DFT results

When SnO2 (P42/mnm) is measured, the volume is 11.92 Å³/atom (diffraction). When alpha-PbO2-type SnO2 (Pbcn) is calculated with DFT-PBEsol, the volume is 11.9 Å³/atom.

When InGaSeTe (Fmmm, orthorhombic) (+0.75% biaxial strain in the (001) plane) is calculated with DFT (r2SCAN), the longest distance from Ga to its first shell of neighbours is 2.652 Å and the strain normal to the (001) plane is -0.514 %.

We ran DFT-PBE on tetragonal CuMnAs (P4/nmm) (-1.5% biaxial strain in the (001) plane) and found that its net moment is 0.00 μB/atom.

When Y3TiN4 (Pm-3m, cubic) is calculated with SevenNet-l3i5 (machine-learned potential), the bulk modulus is 190 GPa.

We ran DFT-PBE on MnS (P63/mmc, hexagonal) (remark: not the ground state; doubtful) and found that its mean Fermi velocity is 3.181 10⁵ m/s.

When ZrNbTi2Si4 (Cmmm, orthorhombic) is calculated with optB88-vdW, the volume is 16.2 Å³/atom.

We ran DFT-PBEsol on LaAsP2 (C2/m, monoclinic) (-1.5% biaxial strain in the (010) plane) and found that its lattice constant a is 8.945 Å, its lattice constant b is 7.404 Å, its lattice constant c is 5.304 Å, its density is 5.642 g/cm³, its mean distance to the nearest neighbour is 2.481 Å and its shortest distance from P to its first shell of neighbours is 2.256 Å.

We ran PET-OMAD-S (machine-learned potential) on Ga2TeSe (Fmmm, orthorhombic) and found that its volume is 24.4 Å³/atom.

In the lab, Sn3N4 (γ, spinel, Fd-3m) shows a band gap of 1.55 eV. We ran r2SCAN+rVV10 on β-Sn3N4 (P63/m, hexagonal) and found that its calculated band gap is 0.54 eV.

We ran PBE+D3 on HgZnSeTe (R3m, rhombohedral) and found that its energy of formation is -0.16 eV/atom.

When LaBiIn2O6 (P-3m1, trigonal) is calculated with PBE0@PBE, the calculated band gap is 3.23 eV.

When Y2Pt2BiSb (R3m, rhombohedral) is calculated with DFT-PBE, the lowest optical phonon at the zone centre (negative if imaginary) is 61.69 cm⁻¹.